- YFeB2O6 [R-3]: DFT-HSE06 (remark: not the ground state) volume 10.3 Å³ per atom
- SrAuIn2Ge [I4mm], +0.5% axial strain in the [110] direction: PET-OMat-S (machine-learned potential) volume 25.4 Å³ per atom
- AuSbS2 [P-1]: DFT-PBEsol lattice constant a 5.496 Å, lattice constant b 6.468 Å, lattice constant c 6.470 Å, density 6.288 g/cm³, mean distance to the nearest neighbour 2.331 Å, mean distance from Sb to its 4 nearest neighbours 2.604 Å
- B1 MgSe, +1.2% axial strain in the [001] direction: DFT (LDA) energy relative to the unstrained cell 1.002 meV/atom, uniaxial stress, positive in tension 1.348 GPa
- Cd3STe2 [Imm2]: AM05 formation energy -0.44 eV per atom
- TiWB [Cmcm]: DFT-r2SCAN density 10.95 g/cm³, mean distance to the nearest neighbour 2.220 Å, lattice constant a 3.223 Å, lattice constant b 14.75 Å, lattice constant c 3.095 Å, mean distance from the Ti site to its 6 nearest neighbours 2.368 Å
- Cu3AsSe4 [I-42m], +1.6% uniaxial strain along [001], other dimensions held: HISS (remark: doubtful) theoretical band gap 0.94 eV [experiment: unstrained Cu3AsSe4 (I-42m): band gap 0.88 eV (298 K)]
- Ir7Rh2 [P-31m]: r2SCAN+SOC density of states within about 0.2 eV of the Fermi level 0.968 states/eV per atom
- TiS3 [Cmcm], biaxially strained by -0.75% in the (010) plane: r2SCAN+rVV10 volume 18.6 Å³ per atom [experiment: unstrained TiS3 (P21/m): volume 18.12 Å³/atom (293 K, diffraction)]
- PdGa2S4 [C2/m], at the lattice parameters of FeGa2S4: DFT (LDA) theoretical band gap 0.00 eV
- corundum-type V2O3: SevenNet-0 (machine-learned potential) lowest optical phonon at the zone centre (negative if imaginary) 116.5 cm⁻¹
- InAlSe2 [C2/c]: PET-MAD-S 1.6 (machine-learned potential) formation energy -0.81 eV per atom